With r2SCAN, we obtain for Lu2Nb2S3O5 (space group P1) an E_f of -2.59 eV atom⁻¹. With WC, we obtain for L12 Ni3Ge (-0.8% [111] uniaxial strain) an average DOS within approximately ±0.2 eV of the Fermi level of 0.590 states/eV per atom and an average Fermi velocity of 1.448 10⁵ m/s. With r2SCAN, we obtain for TiO2-B an E_f of -3.33 eV atom⁻¹. In experiments on TiO2 (phase not stated), the formation enthalpy is -939.7 kJ/mol (298.15 K). With PBEsol, we obtain for RhAl3S6 (space group R-3) (+1.6% uniaxial deformation along [0001], cell otherwise fixed) a lowest zone-center optical phonon frequency (negative if imaginary) of 143.4 cm^-1. With LDA, we obtain for Ru2Co2PtNi (space group P4/mmm) a theoretical VBM–CBM gap of 0.00 eV. Calculations on CaCrMnP2 (space group I-4m2) (-1.5% biaxial strain in the (100) plane) with HSE06 yield a magnetic moment of 1.24 Bohr magnetons per atom. Calculations on Sc2SnSe4 (space group Fd-3m) with LDA yield a volume of 26.0 Å³ per atom. With PBEsol, we obtain for Sr3BiBr3 (space group Pm-3m) a me* of 0.36 m0. Calculations on Ca4TeSI2 (space group P2/m) with r2SCAN yield a volume of 30.1 Å³ per atom. With SCAN+rVV10, we obtain for AgCuSi (space group F-43m) an E_f of 0.22 eV atom⁻¹. With HSE06, we obtain for ordered Ga0.4Al0.6N (space group I4/mmm) (at 8 GPa) a theoretical VBM–CBM gap of 3.63 eV. When Ga0.4Al0.6N (alloy, P63mc) is measured, the band gap is 5.0 eV (film, 10 K, band-edge photoluminescence peak). With PBEsol, we obtain for BeZn3Te4 (space group I-42m) (+2% biaxial strain parallel to (001), zero out-of-plane strain) a lowest zone-center optical phonon frequency (negative if imaginary) of 62.08 cm^-1, a direction-averaged optical dielectric constant of 8.692, a directionally averaged long-wavelength refractive index of 2.948 and a Δn (ne − no) of -0.035. With AM05, we obtain for Ni4Ag (space group R-3m) a volume of 11.7 Å³ per atom. Calculations on AgIn3Ga2S4Se4 (space group P-4) with PBEsol+D3 (remark: doubtful: it includes the strain energy of another functional's geometry) yield an E_f of -0.54 eV atom⁻¹. Calculations on Sr2MgAl (space group P4mm) with HSE06 yield a lowest zone-center optical phonon frequency (negative if imaginary) of 54.43 cm^-1. With r2SCAN, we obtain for Pb2CdSnTe4 (space group P4mm) ((110) in-plane biaxial strain of -1.6%) a lattice strain perpendicular to the (110) planes of 0.337 %. Calculations on Rb2H2S (space group C2/c) (at the lattice parameters of K2H2S) with mTASK yield a theoretical VBM–CBM gap of 6.57 eV. Calculations on Y3CuO6 (space group P-1) with MGGAC (remark: doubtful) yield a direction-averaged hole mass mh (harmonic mean) of 1.406 m0. Calculations on PtO (space group P42/mmc) with PBEsol yield a bulk modulus of 215 GPa. Calculations on SnCdTe2 (space group P3m1) with rVV10 yield a volume of 34.8 Å³ per atom. With HSE03, we obtain for Ti2N (space group P-3m1) (remark: without LO-TO splitting) a highest phonon wavenumber at q = 0 (without LO–TO splitting) of 584 cm^-1. With HSE06+D3, we obtain for Mg2Al2Te4Se (space group P-3m1) (+1% uniaxial deformation along [1-100], cell otherwise fixed) a mean nearest-neighbour (NN) spacing of 2.654 angstrom, a shortest bond length from Se to its first coordination sphere of 2.835 angstrom and a longest Se bond length in the first coordination shell of 2.854 angstrom. Calculations on NaLiZrSe3 (space group C2/m) (+0.8% biaxial strain in the (001) plane) with DD-RSH-CAM yield a theoretical direct gap Eg,dir of 2.520 eV. With r2SCAN, we obtain for AgSeO4 (space group P-1) a density of 4.516 g/cm3, a mean nearest-neighbour (NN) spacing of 1.732 angstrom, a unit-cell parameter a of 4.919 angstrom, a b-axis lattice constant of 4.930 angstrom, a c lattice constant of 8.250 angstrom and a mean bond length between the Se site and its 4 nearest neighbours of 1.656 angstrom.